Simulation summary

C20H16Br2 (space group P-1), +1.6% biaxial strain in the (001) plane / r²SCAN+D3(BJ) / volume: 10 Å³/atom; vs expt.: unstrained C20H16Br2 (P-1): volume = 10.60 Å³/atom (133 K, diffraction)
GeSi6C (space group Amm2), -0.75% uniaxial strain along [001] / r²SCAN / density of states within about 0.2 eV of the Fermi level: 0.071 states/eV per atom / energy relative to the unstrained cell: 0.495 meV/atom / uniaxial stress, positive in tension: -1.075 GPa
N (space group Immm), at 3 GPa / TASK / mean electron mass: 1.57 m_e
CrB-type NbB, +2.25% biaxial strain in the (001) plane / GGA-PBEsol / volume: 12 Å³/atom; vs expt.: unstrained NbB (Cmcm): volume = 11.39 Å³/atom (diffraction)
silver gallium telluride (AgGaTe2) (space group P-4m2) / vdW-DF-cx / elastic constant C44: 25.59 GPa / Poisson's ratio (Hill average): 0.365 / longitudinal speed of sound in a polycrystal: 3.708 km/s / transverse speed of sound in a polycrystal: 1.709 km/s / elastic Debye temperature: 183.1 K; vs expt.: AgGaTe2 (I-42d): longitudinal speed of sound = 2.99 km/s; AgGaTe2 (chalcopyrite, I-42d): Debye temperature = 212 K
AgZnGaS3 (space group Cm), +1% biaxial strain in the (001) plane / LDA / calculated band gap: 0.6 eV
AlNb4Mo5 intermetallic (space group P4/mmm) / RPA@r²SCAN / energy of formation: -0.1 eV/atom
Zn3MgSe3Te (space group Amm2) / GGA-PBEsol (remark: without LO-TO splitting) / top optical phonon: 285 cm-1
C6H4Br2O2S (space group Pc), -1% biaxial strain in the (001) plane / r²SCAN+D3(BJ) / volume: 13 Å³/atom
Ag3TeS3F (space group R3m) / HSE06 / mean electron mass: 0.47 m_e
MnCu3Te4 (space group P-42m), on the lattice of MnFe3Te4 / LDA / calculated band gap: 0.0 eV
Y3Au2Cd3 intermetallic (space group P-62m) / SG4 / volume: 23 Å³/atom
Ge3SeTe2 (space group Pmmn), +1.2% uniaxial strain along [100] / HSE06 / calculated band gap: 0.6 eV
CaSeO3 (space group P21/c) / r²SCAN / lattice constant a: 6.401 Å / lattice constant b: 6.809 Å / lattice constant c: 8.191 Å / density: 3.898 g/cm³ / mean distance to the nearest neighbour: 1.840 Å / β of the conventional cell: 127.1 °
MnAg9Au2 intermetallic (space group P4/mmm) / PET-OMat-S (machine-learned potential) / bulk modulus: 93 GPa
Mg4Cd4S7Se (space group P3m1) / HSE06 / energy of formation: -1.1 eV/atom
lead manganese chloride (PbMn2Cl6) (space group P-31m), +2% uniaxial strain along [0001] / GGA-PBEsol / net moment: 1.1 μB/atom
C54 TiGe2 (space group Fddd), +1% uniaxial strain along [100] / LDA / density of states within about 0.2 eV of the Fermi level: 0.367 states/eV per atom
hafnium indium nitride (Hf2InN) (space group R-3m), +2% uniaxial strain along [11-20] / MS1 / density of states within about 0.2 eV of the Fermi level: 0.400 states/eV per atom / mean Fermi velocity: 4.564 10⁵ m/s
tin zinc nitride (Sn2ZnN) (space group P63/mmc) / LAK (remark: doubtful: it includes the strain energy of another functional's geometry) / energy of formation: 0.6 eV/atom
CH3Cl (space group P21/c) / rVV10 / lattice constant b: 8.565 Å / lattice constant c: 7.271 Å / density: 1.385 g/cm³ / mean distance to the nearest neighbour: 1.236 Å / β of the conventional cell: 109.4 ° / shortest distance from Cl to its first shell of neighbours: 1.815 Å
Be3CdS3Se (space group Pmm2) / HSE06 / calculated smallest direct gap: 3.654 eV
molybdenum chromium ruthenium nitride (Mo2CrRuN4) (space group P3m1), P3m1 order with 4% unlike pairs / HSE06 / calculated band gap: 0.0 eV
ZnAg2GeS2Se2 (space group Fmm2) / r²SCAN / volume: 23 Å³/atom
Ti5Ru3 intermetallic (space group P4/mmm) / HSE06 (remark: doubtful: it includes the strain energy of another functional's geometry) / energy of formation: -0.7 eV/atom
CH3PbNO (space group Pnma) / rVV10 (remark: without LO-TO splitting) / top optical phonon: 2156 cm-1
calcium tungsten oxide (CaWO3) (space group P21/c) / r²SCAN (remark: doubtful: it includes the strain energy of another functional's geometry) / energy of formation: -2.4 eV/atom
Sn3STe2 (space group Cm) / N12 / energy of formation: -0.3 eV/atom
Rh3Ni3Ru2Al8 intermetallic (space group P4mm) / GGA-PBEsol / energy of formation: -0.8 eV/atom
Sn3ZrS6Te2 (space group P3m1) / LDA / density of states within about 0.4 eV of the Fermi level: 0.232 states/eV per atom
HgAl2Po4 (space group I-4), +3% biaxial strain in the (001) plane / GGA-PBEsol / energy relative to the unstrained cell: 5.254 meV/atom / mean in-plane stress, positive in tension: 0.795 GPa
HfMo2O8 (space group P-3m1) / rVV10 (remark: doubtful: it relaxed to a cell whose proportions differ from the given one's by over 8%) / elastic constant C44: -28.76 GPa